DFT results

At the r²SCAN level, Ir2TlAs2 (I4/mmm, tetragonal) (face: (0 0 1)) shows a mean surface energy of the equilibrium morphology of 0.35 J/m², a relative area of the most exposed facet family in the Wulff construction of 65 %, a flatness of the equilibrium crystal habit of 5.77, an elongation of the Wulff shape of 1, a Wulff shape sphericity Ψ of 0.58 and a 5 nm particle formation energy of -0.153 eV atom⁻¹.
At the r²SCAN level, UAuSn (P6_3mc, hexagonal) shows a calculated band gap of 0.0 eV. Experiment gives UAuSn (CaIn2 type, P63/mmc) a band gap of 0 eV (metallic, no gap).
At the r²SCAN level, NaZr3N4 (R-3m, rhombohedral) shows a shear modulus of elasticity of 102 GPa and an elastic modulus (E) of 253 GPa.
At the HSE06 level, Ba4CeMn3(PO4)8 (C2/m, monoclinic) shows a cell volume per atom of 14 Å3/atom.
According to r²SCAN+rVV10, Li3TlGa2O6 (Cmc2_1, orthorhombic) has a heat of formation of -1.9 eV atom⁻¹.
At the r²SCAN level, the (3 1 1) MnRh2Ir2Ga3 surface (F-43m, cubic) shows a specific surface energy of 2.2 J/m².
According to r²SCAN, Ni2Pt (C2/c) has a cell volume per atom of 12 Å3/atom.
According to HSE06, KZn(NH2)2F (Cmcm, orthorhombic) has a heat of formation of -0.7 eV atom⁻¹.
According to HSE06 with spin-orbit coupling, TaOI2 (C2/m, monoclinic) has a difference between the direct and fundamental band gaps (HSE06+SOC) of 0.15 eV and a spin–orbit lowering of the HSE06 gap Eg of 0.06 eV.
At the r²SCAN level, Pd5B2 (P-3m1, trigonal) shows a cell volume per atom of 13 Å3/atom. In experiments on Pd5B2 (C2/c), the volume is 12.29 Å³/atom (diffraction).
At the PBEsol level, Li2CoRuSb2 (P-4m2) shows a ρ_calc of 6.66 g/cc, a decomposition energy (negative if stable) of 59 meV/atom and a density of states at the Fermi level of 0.28 per eV per atom.
At the r²SCAN level, CuNbO3 (C2/c, monoclinic) shows a total magnetic moment per atom of 0.0 μB per atom.
According to r²SCAN, the (001) surface of TiO2 (C2/m) has a specific surface energy of 0.5 J/m². When TiO2 (rutile, P42/mnm) is measured, the mean surface energy is 2.2 J/m² (calorimetry).
At the r²SCAN level, Sc6Ta2C7 (Fm-3m, cubic) shows a ρ_calc of 6.19 g/cc, a decomposition energy (negative if stable) of 42 meV/atom, a cohesive energy of the solid of 6.91 eV atom⁻¹ and a density of states at the Fermi level of 0.26 per eV per atom.
At the r²SCAN+rVV10 level, Ge2BrF3 (P212121) shows a heat of formation of -1.8 eV atom⁻¹.
According to r²SCAN, the (0001) Hf2Zn2N surface (P-3m1, trigonal) (slab: large) has an adsorption energy E_ads of H at the r2SCAN level of -0.53 eV.